{"compound": "zinc-blende indium antimonide", "system": "ε_[001] = +2%, uniaxial", "method": "DFT (PBE)", "lowest optical phonon frequency at Γ (imaginary shown as negative) [cm⁻¹]": 162.1}
{"compound": "CrMoO6 (chromium molybdenum oxide)", "system": "sheet, +1% equibiaxial in-plane strain", "method": "rSCAN", "electron band mass [m_0]": 1.13}
{"compound": "MgZn5O6 (magnesium zinc oxide)", "space_group": "P-4m2", "system": "ε_[100] = -1.5%, uniaxial", "method": "PET-OMAD-S (machine-learned potential)", "E(ε) − E(0) [meV atom⁻¹]": 0.986, "longitudinal stress in uniaxial tension (+) or compression (−) [GPa]": -1.772}
{"compound": "wurtzite magnesium telluride", "space_group": "P6_3mc", "system": "+2.4% biaxial strain parallel to (11-20)", "method": "r2SCAN+rVV10", "cell volume per atom [Å^3/atom]": 34.2, "observed": "unstrained MgTe (P63mc): volume 33.00 Å³/atom (diffraction)"}